Computed values

Task: estimate the GGA-PBEsol result for SnPb2SiO8 in Immm (remark: without LO-TO splitting).
Answer: ω_max(Γ) 731 cm^-1

Task: estimate the GGA-PBEsol result for InZn3Ca in No. 107 (same cell size and shape as BaZn3In) (remark: without LO-TO splitting).
Answer: ω_max(Γ) 159 cm^-1

Q: What does SevenNet-l3i5 (machine-learned potential) give for HgSn3Pb2S6 in No. 8 (remark: without LO-TO splitting)?
A: The ω_max(Γ) is 251 cm^-1.

Q: What does HSEsol give for Na2CuTaS4 in I-42m (remark: without LO-TO splitting)?
A: The ω_max(Γ) is 440 cm^-1.

Q: What does DFT-LDA give for SbTe5 in No. 10 (biaxially strained by +2% in the (001) plane) (remark: without LO-TO splitting)?
A: The ω_max(Γ) is 142 cm^-1.

Task: estimate the rigid-ion Morse (force field) result for K2NiF4-type C2S (shear strain of +4.5% between the [001] and [100] directions) (remark: without LO-TO splitting).
Answer: ω_max(Γ) 845 cm^-1

Q: What does GGA-PBEsol give for V2Ti in No. 227 (remark: without LO-TO splitting)?
A: The ω_max(Γ) is 331 cm^-1.

Q: What does HSE give for Co4NiNb in No. 216 (same cell size and shape as NbRhCo4) (remark: doubtful: the run may have ended in a false, metastable or unconverged electronic or spin state; without LO-TO splitting)?
A: The ω_max(Γ) is 342 cm^-1.

Task: estimate the PET-MAD-S 1.6 (machine-learned potential) result for Lu2Ac2Te5S in No. 8 (biaxially strained by -1.6% in the (010) plane) (remark: without LO-TO splitting).
Answer: ω_max(Γ) 215 cm^-1

Q: What does EAM (force field) give for CuCo2Ta in No. 123 (remark: doubtful: it relaxed to a cell whose proportions differ from the given one's by over 8%; without LO-TO splitting)?
A: The ω_max(Γ) is 284 cm^-1.

Q: What does PET-OMat-S (machine-learned potential) give for Zn4SSe2Te in R3m (remark: without LO-TO splitting)?
A: The ω_max(Γ) is 291 cm^-1.

Task: estimate the SevenNet-l3i5 (machine-learned potential) result for PtCu4Hf in No. 216 (remark: without LO-TO splitting).
Answer: ω_max(Γ) 321 cm^-1

Q: What does SevenNet-0 (machine-learned potential) give for Al2In3P4Sb in No. 44 (remark: without LO-TO splitting)?
A: The ω_max(Γ) is 372 cm^-1.

Task: estimate the GGA-PBEsol result for Zn2Pd in No. 164 (remark: without LO-TO splitting).
Answer: ω_max(Γ) 203 cm^-1

Task: estimate the r²SCAN result for bixbyite In2O3 in Ia-3 (+1.5% biaxial strain in the (111) plane) (remark: without LO-TO splitting).
Answer: ω_max(Γ) 618 cm^-1
Experimentally, unstrained In2O3 (cubic bixbyite, Ia-3) has a highest zone-centre phonon of 636.2 cm⁻¹ (single crystal, 10 K, Raman spectroscopy).

Task: estimate the DFT-LDA result for LiZrRhSn in F-43m (remark: without LO-TO splitting).
Answer: ω_max(Γ) 395 cm^-1

Q: What does r²SCAN give for Mg2Cd4TeSSe4 in C2/m (remark: without LO-TO splitting)?
A: The ω_max(Γ) is 230 cm^-1.

Q: What does PET-OMAD-S (machine-learned potential) give for NbTa2AsN2 in No. 38 (remark: without LO-TO splitting)?
A: The ω_max(Γ) is 501 cm^-1.

Q: What does PET-OMAD-S (machine-learned potential) give for ZnLiCsO2 in No. 119 (remark: without LO-TO splitting)?
A: The ω_max(Γ) is 486 cm^-1.

Q: What does optB86b-vdW give for IrVGe in No. 216 (remark: without LO-TO splitting)?
A: The ω_max(Γ) is 230 cm^-1.

Q: What does GFN1-xTB (tight binding) give for InGaN2 in P3m1 (-3% uniaxial strain along [0001], other dimensions held) (remark: without LO-TO splitting)?
A: The ω_max(Γ) is 494 cm^-1.

Task: estimate the rVV10 result for gallium monosulfide in No. 166 (shear strain of +2.25% between the [11-20] and [0001] directions) (remark: without LO-TO splitting).
Answer: ω_max(Γ) 343 cm^-1
In experiments on GaS (3R rhombohedral R-3m), the highest zone-centre phonon is 362 cm⁻¹ (film, Raman).

Q: What does PET-OMat-S (machine-learned potential) give for SnGa2Cu2 in No. 164 (remark: without LO-TO splitting)?
A: The ω_max(Γ) is 167 cm^-1.

Task: estimate the GGA-PBEsol result for TiTe in P-6m2 (remark: without LO-TO splitting).
Answer: ω_max(Γ) 253 cm^-1